Simulation summary

Crystal; Space group; System; Functional; Remark; net spin moment [Bohr magnetons per atom]; expt.
TiNb2CrN4; R3m; -; DFT-LDA; -; 0.2; -
gupeiite (triiron silicide); -; -; SCAN+rVV10; -; 1.6; saturation moment per atom 1.2 μB (saturation magnetization)
iron distannide; Fddd; -; HSE06 hybrid DFT; -; 0.8; -
CsCoS2; Immm; -2.25% biaxial strain in the (100) plane; DFT (PBEsol); -; 0.2; -
SrVF6; Fm-3m; on the lattice of SrMoF6; DFT-LDA; -; 0.1; -
UCo5Si3; P4/mmm; -; PBEsol+SOC; doubtful; 0.4; -
Mn3Fe2Co2; Cm; -; EV93; -; 1.6; -
Heusler Co2MnGa; -; -; WC; -; 1.0; saturation moment per atom 1 μB (cubic Heusler)
Mn3PbGe2; P6/mmm; -; HSE06 hybrid DFT; -; 1.5; -
MoReS4; P-6m2; at 1 GPa; rev-vdW-DF2; -; 0.0; -
Pd3Co; P63/mmc; -; mBEEF; -; 0.8; Pd3Co (alloy, Fm-3m): saturation moment per atom 0.85 μB (magnetic induction)
L12 trinickel aluminide; -; +1% biaxial strain in the (001) plane; r2SCAN meta-GGA; -; 0.2; unstrained Ni3Al (Pm-3m): saturation moment per atom 0.0563 μB (magnetization measurement)